DFT results

TPSS run on BC2O [P2221], with the lattice vectors of BC2N finished: DOS(E_F) = 0.213 states/eV per atom
r2SCAN meta-GGA run on ZnPdPtCo [Pmm2] finished: DOS(E_F) = 0.394 states/eV per atom, average Fermi velocity = 5.864 10⁵ m/s, spin polarisation near the Fermi level = -39.64 %, largest local magnetic moment (spin contribution) = 2.216 Bohr magnetons
SCAN run on TbAs [Fm-3m], -0.75% biaxial strain in the (001) plane finished: DOS(E_F) = 0.068 states/eV per atom, spin polarisation near the Fermi level = 74.24 %, largest local magnetic moment (spin contribution) = 5.884 Bohr magnetons; vs measured: unstrained TbAs (Fm-3m): ordered moment 7.7 μB (for Tb, at a low temperature, by neutron diffraction)
r2SCAN meta-GGA run on MoP (molybdenum monophosphide) [P63/mmc], +1.5% strain applied along the [1-100] axis (remark: doubtful) finished: DOS(E_F) = 0.445 states/eV per atom
DFT-LDA run on Ta4Ge3C [P-43m] finished: DOS(E_F) = 0.515 states/eV per atom
r2SCAN meta-GGA run on Pb2Mg2As3P [R3m] finished: DOS(E_F) = 0.053 states/eV per atom
WC run on Pb2CoMnY2 [P-4m2] finished: DOS(E_F) = 0.722 states/eV per atom, spin polarisation near the Fermi level = 28.26 %, largest local magnetic moment (spin contribution) = 3.393 Bohr magnetons
optB86b-vdW run on B1 columbium carbide finished: DOS(E_F) = 0.373 states/eV per atom, average Fermi velocity = 8.021 10⁵ m/s
WC run on MoFePAs [P3m1] finished: DOS(E_F) = 0.659 states/eV per atom, average Fermi velocity = 2.830 10⁵ m/s
DFT-LDA run on rock-salt TiN [Fm-3m], +2% uniaxial strain along [001], other dimensions held finished: DOS(E_F) = 0.403 states/eV per atom, average Fermi velocity = 7.391 10⁵ m/s, E_strain = 7.562 meV atom⁻¹, stress along the uniaxial loading direction (positive for tension) = 12.43 GPa
DFT (PBE) run on RuPbO3 [Pm-3m] finished: DOS(E_F) = 0.465 states/eV per atom, spin polarisation near the Fermi level = -12.38 %, largest local magnetic moment (spin contribution) = 1.246 Bohr magnetons
GFN1-xTB (tight binding) run on CSi2 [C2/m], (100) biaxial strain, ε = -0.8% finished: DOS(E_F) = 0.117 states/eV per atom, E_strain = 1.623 meV atom⁻¹, avg. in-plane stress (+ = tension) = -2.248 GPa
DFT (PBEsol) run on Zr3N [R-3c], -2.25% biaxial strain parallel to (0001), zero out-of-plane strain finished: DOS(E_F) = 0.840 states/eV per atom, E_strain = 19.32 meV atom⁻¹, avg. in-plane stress (+ = tension) = -8.142 GPa
LAK run on W3Al [Fm-3m] finished: DOS(E_F) = 0.753 states/eV per atom
DFT-LDA run on WAg [Cmme] finished: DOS(E_F) = 0.456 states/eV per atom, average Fermi velocity = 6.080 10⁵ m/s
DFT (PBEsol) run on SnAl3 [I4/mmm] finished: DOS(E_F) = 0.413 states/eV per atom, average Fermi velocity = 12.96 10⁵ m/s
RPBE run on CoSi (cobalt monosilicide) [Pmmn] finished: DOS(E_F) = 0.664 states/eV per atom, average Fermi velocity = 2.769 10⁵ m/s, spin polarisation near the Fermi level = 19.41 %, largest local magnetic moment (spin contribution) = 0.397 Bohr magnetons
DFT (PBEsol) run on Pb2SbVO6 [P4/mmm] finished: DOS(E_F) = 0.250 states/eV per atom, spin polarisation near the Fermi level = 81.74 %, largest local magnetic moment (spin contribution) = 1.186 Bohr magnetons
DFT (PBEsol) run on MoReSe2S2 [P3m1] finished: DOS(E_F) = 0.509 states/eV per atom
DFT-LDA run on Al2CoRu [P4/mmm] finished: DOS(E_F) = 0.573 states/eV per atom, average Fermi velocity = 3.812 10⁵ m/s
revPBE run on GaAlNAs [Pmm2] finished: DOS(E_F) = 0.171 states/eV per atom, average Fermi velocity = 4.047 10⁵ m/s
DFT (PBE) run on Mn4Sb3As [P-6m2] finished: DOS(E_F) = 0.632 states/eV per atom, spin polarisation near the Fermi level = -5.14 %, largest local magnetic moment (spin contribution) = 3.143 Bohr magnetons
GFN1-xTB (tight binding) run on NbS2 (niobium(IV) sulfide), atomically thin sheet, biaxial strain ε_∥ = +3% finished: DOS(E_F) = 2.179 states/eV per atom, E_strain = 14.68 meV atom⁻¹, mean normal membrane stress (tension positive) = 2.287 N/m
DFT (PBEsol) run on MoTi [Cmmm] finished: DOS(E_F) = 1.200 states/eV per atom, average Fermi velocity = 4.430 10⁵ m/s